Compound	Symmetry	System	experimental value	Method	Remark	Result
Ge₃BiGaTe₆	R3m, no. 160	-	-	r²SCAN+rVV10	without LO-TO splitting	ω_max(Γ) 195 cm^-1
B₅N₄P	I4̄, no. 82	[001] axis strained uniaxially by +1.6%	-	GGA-PBEsol	-	average volume per atom 7.0 Å^3/atom
Lu₃HfPd₄	Cm, no. 8	[001] axis strained uniaxially by -0.8%	-	GGA-PBEsol	-	N(E) within ~0.2 eV of E_F 0.552 states/eV per atom; elastic strain energy 0.317 meV/atom; applied uniaxial stress (σ > 0 for tension) -0.791 GPa
CoPtF6	R-3	-	-	r²SCAN+rVV10	-	total magnetic moment per atom 0.38 μB/atom
tetragonal BaWO₄	-	shear strain of +2.4% between the [110] and [001] directions	unstrained BaWO4 (scheelite, I41/a): highest zone-centre phonon = 926 cm⁻¹ (single crystal, 300 K, Raman scattering)	HSE	without LO-TO splitting	ω_max(Γ) 959 cm^-1
FeRhAl2	P4/mmm	-	-	HSE	-	total magnetic moment per atom 0.09 μB/atom
MgCuP	P6₃mc, no. 186	-	-	DFT-LDA	doubtful	effective mass of electrons 0.41 m_0
FePtNi₁₀	C2/m, no. 12	uniaxially strained by -2.4% along [010], zero transverse strain	-	r²SCAN	without LO-TO splitting	ω_max(Γ) 306 cm^-1
KRhSe₂	R3̄m, no. 166	-	-	MACE-MPA-0 (machine-learned potential)	-	lowest optical phonon frequency at Γ (imaginary shown as negative) 96.79 cm^-1
2H-ZnSe	-	under biaxial strain of -4.5% in the (101̄0) plane	-	PET-OMAD-S (machine-learned potential)	-	elastic strain energy 32.94 meV/atom; average of the two in-plane principal stresses (tension taken as positive) -5.314 GPa
L10 VPt	-	-	volume = 14.08 Å³/atom (diffraction)	HSE12s+SOC	-	average volume per atom 13.7 Å^3/atom
Mg3S2Se	Immm	-	-	r²SCAN	-	low-frequency dielectric constant 16.1